Calculated properties

When Li2InSi (F-43m) is calculated with DFT (r2SCAN), the maximum zone-center phonon frequency without the nonanalytic correction is 296 cm⁻¹, the wavenumber of the softest optical phonon is 112 cm⁻¹ and the RMS phonon frequency is 186 cm⁻¹. As measured, Cs2NaInCl6 (Fm-3m) has a highest zone-centre phonon of 294.6 cm⁻¹ (single crystal, Raman spectroscopy). We ran r2SCAN+rVV10 on elpasolite Cs2NaInCl6 and found that its maximum zone-center phonon frequency without the nonanalytic correction is 298 cm⁻¹, its scattering efficiency S of the strongest band at Raman shifts from 120 to 400 cm⁻¹ is 109.5 10⁻⁹ per cm and steradian, its total Raman scattering efficiency in the 120–400 cm⁻¹ range (excluding LO modes) is 209.0 10⁻⁹ per cm and steradian and its area of the most intense Raman band in the 120–400 cm⁻¹ range as a percentage of the full-spectrum area is 50 %. We ran DFT (r2SCAN) on KOCN (R3m, No. 160) and found that its maximum zone-center phonon frequency without the nonanalytic correction is 2231 cm⁻¹, its position of the strongest Raman peak between 120 and 400 cm⁻¹ is 167 cm⁻¹, its scattering efficiency S of the strongest band at Raman shifts from 120 to 400 cm⁻¹ is 26.6 10⁻⁹ per cm and steradian, its total Raman scattering efficiency in the 120–400 cm⁻¹ range (excluding LO modes) is 28.0 10⁻⁹ per cm and steradian and its area of the most intense Raman band in the 120–400 cm⁻¹ range as a percentage of the full-spectrum area is 10 %. In experiments on LaRhGe3 (I4mm), the highest zone-centre phonon is 267.1 cm⁻¹ (body-centred tetragonal, non-centrosymmetric, single crystal, 10 K, Raman scattering). When LaRhGe3 (I4mm, No. 107) is calculated with DFT (r2SCAN), the maximum zone-center phonon frequency without the nonanalytic correction is 254 cm⁻¹, the wavenumber of the softest optical phonon is 99 cm⁻¹ and the La vibrational wavenumber (in phase with its own images) is 98 cm⁻¹. We ran r2SCAN+rVV10 on Cs2UO4 (I4/mmm, No. 139) and found that its maximum zone-center phonon frequency without the nonanalytic correction is 670 cm⁻¹, its frequency ω of the phonon with the highest infrared intensity is 406 cm⁻¹, its strongest IR peak intensity normalized to the sum of all IR intensities is 57 %, its band strength A of the most intense infrared absorption is 3799 km/mol per formula unit and its summed intensity of all IR-active modes per unit volume is 46.90 km/mol per Å³. When LiCuAl2Si (P3m1, No. 156) is calculated with DFT (r2SCAN), the maximum zone-center phonon frequency without the nonanalytic correction is 374 cm⁻¹, the wavenumber of the softest optical phonon is 128 cm⁻¹ and the RMS phonon frequency is 243 cm⁻¹. When XeO2F2 (Cmcm) is calculated with r2SCAN+rVV10, the maximum zone-center phonon frequency without the nonanalytic correction is 872 cm⁻¹, the position of the strongest Raman peak between 120 and 400 cm⁻¹ is 303 cm⁻¹, the scattering efficiency S of the strongest band at Raman shifts from 120 to 400 cm⁻¹ is 41.6 10⁻⁹ per cm and steradian, the total Raman scattering efficiency in the 120–400 cm⁻¹ range (excluding LO modes) is 117.7 10⁻⁹ per cm and steradian and the area of the most intense Raman band in the 120–400 cm⁻¹ range as a percentage of the full-spectrum area is 2 %. When Sr2Hf(CN2)4 (C2/m, No. 12) is calculated with DFT (r2SCAN), the maximum zone-center phonon frequency without the nonanalytic correction is 2133 cm⁻¹, the frequency of the most intense IR-active phonon from 1800 to 2500 cm⁻¹ is 2106 cm⁻¹, the strength of the most intense infrared absorption line from 1800 to 2500 cm⁻¹, normalised to the whole-spectrum total is 34 %, the IR intensity of the strongest mode between 1800 and 2500 cm⁻¹ is 8569 km/mol per formula unit and the volume-normalised total infrared band strength in the range 1800–2500 cm⁻¹ is 79.08 km/mol per Å³. When LuIr3Si2 (P6/mmm, No. 191) is calculated with DFT (r2SCAN), the maximum zone-center phonon frequency without the nonanalytic correction is 473 cm⁻¹, the wavenumber of the softest optical phonon is 8 cm⁻¹ and the Lu vibrational wavenumber (in phase with its own images) is 64 cm⁻¹. We ran DFT (r2SCAN) on K2BaMo2O8 (R-3m, No. 166) and found that its maximum zone-center phonon frequency without the nonanalytic correction is 919 cm⁻¹. When CsKHfCl6 (F-43m, No. 216) is calculated with DFT (r2SCAN), the maximum zone-center phonon frequency without the nonanalytic correction is 331 cm⁻¹, the position of the strongest Raman peak between 120 and 400 cm⁻¹ is 165 cm⁻¹, the scattering efficiency S of the strongest band at Raman shifts from 120 to 400 cm⁻¹ is 171.6 10⁻⁹ per cm and steradian, the total Raman scattering efficiency in the 120–400 cm⁻¹ range (excluding LO modes) is 285.1 10⁻⁹ per cm and steradian and the area of the most intense Raman band in the 120–400 cm⁻¹ range as a percentage of the full-spectrum area is 58 %. When CrP2 (Pnnm, No. 58) is calculated with DFT (r2SCAN), the maximum zone-center phonon frequency without the nonanalytic correction is 462 cm⁻¹, the wavenumber of the softest optical phonon is 137 cm⁻¹ and the RMS phonon frequency is 293 cm⁻¹.